Computed values

Measurements on Fe2P (P-62m) find an ordered moment of 0.92 μB (single crystal, for Fe, 77 K, polarized neutron diffraction at liquid-nitrogen temperature).
Task: estimate the r2SCAN meta-GGA result for Fe2P (space group I4/mcm).
Answer: density of states within about 0.2 eV of the Fermi level 0.922 states/eV per atom, spin polarisation near the Fermi level -55.68 % and largest spin moment on one atom 2.251 μB

Q: What does PET-OMat-S (machine-learned potential) give for Ru2Sc3Al (space group P4/mmm)?
A: The volume is 17.6 Å³/atom.